Within LDA, Al6P5As [No. 115] (remark: doubtful: it includes the strain energy of another functional's geometry) is found to have a formation energy of -0.58 eV per atom.
In2Cd3O6 [No. 160] was studied in SevenNet-l3i5 (machine-learned potential), where its formation energy equals -1.24 eV per atom.
VTiC [No. 122] was studied in r²SCAN, where its formation energy equals -0.67 eV per atom.
Within PBEsol, Ta2N [No. 162] is found to have a formation energy of -1.05 eV per atom. In the lab, it shows a formation enthalpy of -270.7 kJ/mol (298.15 K, combustion bomb calorimetry).
HfNb3CN3 [No. 99] was studied in r²SCAN+SOC, where its formation energy equals -1.20 eV per atom.
Within vdW-DF3-opt1, La10PN [No. 10] (remark: doubtful: it includes the strain energy of another functional's geometry) is found to have a formation energy of -0.45 eV per atom.
Within BEEF-vdW, ordered GaP0.25As0.75 [No. 156] is found to have a formation energy of -0.35 eV per atom.
Within LDA, CdBaGe [No. 194] is found to have a formation energy of -0.51 eV per atom.
BaSrCu2Zn2 [P-3m1] was studied in HSE06, where its formation energy equals -0.11 eV per atom.
Sc4Sr2BaO9 [No. 166] was studied in PBEsol, where its formation energy equals -3.32 eV per atom.
Within LDA, NbHfSi [No. 46] (remark: doubtful: it includes the strain energy of another functional's geometry) is found to have a formation energy of -0.70 eV per atom.
VWS2Se2 [No. 187] was studied in rVV10, where its formation energy equals -0.76 eV per atom.
Pt2CdSi2 [No. 12] was studied in rev-vdW-DF2, where its formation energy equals -0.42 eV per atom.
Within PBEsol, MnGa2Sn6 [P-62m] (remark: not the ground state) is found to have a formation energy of 0.04 eV per atom.
In2YRbBr6 [No. 146] was studied in LDA (remark: doubtful: it includes the strain energy of another functional's geometry), where its formation energy equals -1.59 eV per atom.
Within mBEEF, RhMgRbH6 [No. 216] is found to have a formation energy of -0.16 eV per atom.
Within OFR2, W3Ti2Ta [No. 123] is found to have a formation energy of 0.04 eV per atom.
Within LDA, AlRuMo4N2 [No. 187] (remark: doubtful: it includes the strain energy of another functional's geometry) is found to have a formation energy of -0.33 eV per atom.
Within PBEsol, Cu6Sc3InMg2 [No. 71] is found to have a formation energy of -0.25 eV per atom.
Within PET-OMat-S (machine-learned potential), TiZrGe [No. 189] is found to have a formation energy of -0.75 eV per atom.
Within HSE06, Al7P6Sb [No. 160] is found to have a formation energy of -0.63 eV per atom.
Within PET-MAD-S 1.6 (machine-learned potential), ordered In0.8Al0.2Sb [No. 44] is found to have a formation energy of -0.24 eV per atom.
MoTi2Si2 [No. 12] was studied in PBEsol, where its formation energy equals -0.41 eV per atom.
Ti3Al5 [Cmmm] was studied in r²SCAN, where its formation energy equals -0.43 eV per atom.